Simulation summary

With hybrid DFT (HSE06), we obtain for the (11-20) surface of NaIBr2 (P63/mmc) (6.9 Å film) a surface energy of 0.08 J m⁻². With OFR2, we obtain for a neutral C interstitial in CaMg8Y3 (P3m1) (36-atom cell, from the pure elements) (remark: doubtful: it includes the strain energy of another functional's geometry) a formation energy E_f of 0.46 eV. Calculations on In3Ga5Se6S2 (Pm) with DFT-LDA yield a calculated widest gap in the density of states around E_F of 0.594 eV and a calculated E_LUMO − E_HOMO of 0.594 eV. Calculations on Cl(Se) (site 2 of 2) in Cu2CdSnSSe3 (Cm, no. 8) (1 in 12) with DFT (PBEsol) yield a substitutional energy of 0.07 eV. With DFT (PBEsol), we obtain for In3GaNAs3 (Cm, no. 8) an E_f of -0.07 eV atom⁻¹. Calculations on the (10-10) surface of Hf2N (P-3m1) (13.9 Å film) with DFT (r2SCAN) yield a WF of 3.67 eV. Calculations on LaYPdCu(110) (F-43m, no. 216) (5.0 Å film) with hybrid DFT (HSE06) (remark: doubtful: it includes the strain energy of another functional's geometry) yield a surface energy of 0.79 J m⁻². With rev-vdW-DF2, we obtain for RuCuAl2(110) (Fm-3m, no. 225) (6.3 Å film) (remark: doubtful: it includes the strain energy of another functional's geometry) a surface energy of 1.62 J m⁻². With DFT (PBEsol), we obtain for a (11-20) film of AuBi2As (about 10 Å thick (on the ordered crystal's own axes), with Ag for the outermost Au) an average nearest-neighbor distance of 2.825 Å, a thickness between the outermost atoms of 8.305 Å and a shortest interatomic distance between a substituted site and the remainder of the film of 2.885 Å. With DFT (r2SCAN), we obtain for Nb2Ir2GaSb (I-42d, no. 122) a V/N of 19.0 Å3/atom. Calculations on Ag5Sn (Cmmm) with hybrid DFT (HSE06) (remark: doubtful: it includes the strain energy of another functional's geometry) yield an E_f of -0.01 eV atom⁻¹. Calculations on the (010) surface of Mg2Cd2S3Se (Cm) (4.1 Å film) with r2SCAN+D3(BJ)-ATM yield an EA of 3.32 eV. Calculations on Pt6Ni5Al (C2/m) with EAM (force field) yield a polycrystalline shear modulus in the Voigt-Reuss-Hill approximation of 55.06 GPa, a VRH-averaged elastic modulus E of 151.6 GPa, a VRH Poisson's ratio of 0.377, a longitudinal sound velocity v_l (polycrystalline) of 4.197 km s⁻¹, a shear sound speed (polycrystalline) of 1.866 km s⁻¹ and a Debye temperature Θ_D from the average sound velocity of 266.3 K. With DFT (PBEsol), we obtain for NbW2(10-10) (P-3m1, no. 164) (3.9 Å film) a surface energy of 3.58 J m⁻². With hybrid DFT (HSE06), we obtain for neutral Ag(La) in La2Ag3InAl4 (P-4m2, no. 115) (30-atom cell) an electronic density of states near the Fermi level (within about 0.4 eV) of 0.349 states/eV per atom. With hybrid DFT (HSE06), we obtain for neutral C(i) in Ta2Nb4C3N3 (P-3m1, no. 164) (48-atom cell) an electronic density of states near the Fermi level (within about 0.4 eV) of 0.243 states/eV per atom. Calculations on Pd substituting for Ru in CeRuSi3 (I4mm) (1 in 5) with hybrid DFT (HSE06) (remark: doubtful: it includes the strain energy of another functional's geometry) yield a substitutional energy of 0.48 eV. With DFT (PBEsol), we obtain for γ′-Ni3Al (Pm-3m, no. 221) an electronic density of states near the Fermi level (within about 0.4 eV) of 0.951 states/eV per atom, a spin polarization near E_F of -24.49 % and a highest spin magnetic moment among all atomic sites of 0.252 μB. When it is measured, the ordered moment is 0.075 μB (cubic Cu3Au type (L1_2), for Ni, magnetisation). With DFT (r2SCAN), we obtain for BaY2O4 (Fd-3m, no. 227) a hole effective mass (harmonic mean over directions) of 1.434 m_0, a polycrystalline shear modulus in the Voigt-Reuss-Hill approximation of 33.86 GPa, a VRH-averaged elastic modulus E of 92.28 GPa, an elastic modulus C11 of 138.3 GPa, an elastic modulus C12 of 98.73 GPa and an elastic modulus C44 of 48.49 GPa. In experiments on BaY2O4 (orthorhombic, Pnma), the Young's modulus is 108 GPa. Calculations on a neutral K-on-Rb antisite in RbKTl2Cl4 (P2/m) (32-atom cell) with hybrid DFT (HSE06) yield a calculated widest gap in the density of states around E_F of 4.607 eV and a calculated E_LUMO − E_HOMO of 4.607 eV. Calculations on KICl2(001) (C2/c, no. 15) (4.3 Å film) with hybrid DFT (HSE06) yield an EA of 3.16 eV. Calculations on Bi2SO6 (C2/c, no. 15) with DFT (PBEsol) yield a calculated smallest valence-to-conduction band gap at the same k-point of 3.004 eV. Calculations on the (110) surface of YSc4 (I4/mmm) (4.7 Å film) with DFT-LDA yield a calculated VBM–CBM gap of 0.00 eV. Calculations on Hf2Ti4PdSb (Pm, no. 6) with HISS yield a calculated VBM–CBM gap of 0.00 eV. With DFT (PBEsol), we obtain for the (001) surface of TiV5W6 (Immm) (13.0 Å film) a surface energy of 3.16 J m⁻². Calculations on CaLaPd2As2 (P-3m1, no. 164) with vdW-DF3-opt1 yield an electronic density of states near the Fermi level (within about 0.2 eV) of 0.305 states/eV per atom. With DFT (PBEsol), we obtain for Cr3Ni12Zn (P4/mmm, no. 123) a bulk modulus B of 223 GPa. Calculations on a (100) film of SrAuBi2 (about 7 Å thick (on the ordered crystal's own axes), with Ca for the outermost Sr) with DFT (PBEsol) yield an average nearest-neighbor distance of 3.032 Å, a thickness between the outermost atoms of 5.269 Å and a shortest interatomic distance between a substituted site and the remainder of the film of 3.175 Å. With DFT (PBEsol), we obtain for Cs2NiCl5 (I4mm, no. 107) a bulk modulus B of 12 GPa. With DFT (PBEsol), we obtain for a neutral Sn vacancy in ScPtNiSn (F-43m) (32-atom cell, from the pure elements) a formation energy E_f of 2.80 eV. With DFT (r2SCAN), we obtain for AgAu3Sn (Cm, no. 8) a calculated VBM–CBM gap of 0.00 eV. Calculations on V2WMo2 (R-3m, no. 166) with PET-OMAD-S (machine-learned potential) yield a V/N of 14.4 Å3/atom.